* Mg2CdCo4O7 (R3m, #160): DFT (PBEsol) net magnetic moment 0.81 μB per atom
* Ti2NbVO8 (P2/m, #10), +1% (001) biaxial strain: DFT (r2SCAN) net magnetic moment 0.17 μB per atom
* Pt2NiAgCo8 (P2/m, #10), uniaxial strain ∥ [010]: +2%, transverse dimensions constant: hybrid DFT (HSE06) net magnetic moment 1.49 μB per atom
* double perovskite Sr2NiWO6 (I4/m, #87), ε_[001] = +2%, uniaxial: HSEsol net magnetic moment 0.20 μB per atom
* Mg2GdCu (I4/mmm), on the lattice of Mg2GdAg: HSE12s net magnetic moment 0.00 μB per atom
* CoPt3 (Pm-3m, #221): DFT (r2SCAN) net magnetic moment 0.76 μB per atom [experiment: saturation moment per atom 0.61 μB]
* TlNiAlF6 (P312), +1.2% biaxial strain in the (0001) plane: mTASK net magnetic moment 0.22 μB per atom
* Ag2InNiF8 (P2/m, #10): hybrid DFT (HSE06) net magnetic moment 0.08 μB per atom
* pyrochlore Y2Ru2O7: DFT (PBEsol) net magnetic moment 0.07 μB per atom
* K2UBr6 (Fm-3m): DFT (PBEsol) net magnetic moment 0.22 μB per atom
* MnCo2Sn (Fm-3m): TM net magnetic moment 1.25 μB per atom [experiment: saturation moment per atom 1.27 μB]
* FeRhPtAu5 (Pmm2): SOGGA net magnetic moment 0.53 μB per atom
* MgMnSe2 (P-4m2, #115), +1% (001) biaxial strain: PBEsol+SOC net magnetic moment 1.25 μB per atom
* C12H12Br2Cl2CuN2 (P-1): DFT-LDA net magnetic moment 0.00 μB per atom
* Co2B (Fddd): DFT (r2SCAN) net magnetic moment 0.90 μB per atom [experiment: Co2B (Al2Cu type, I4/mcm): saturation moment per atom 0.507 μB (bulk magnetic measurements)]
* Fe7Pt (P4/mmm): DFT (r2SCAN) net magnetic moment 2.47 μB per atom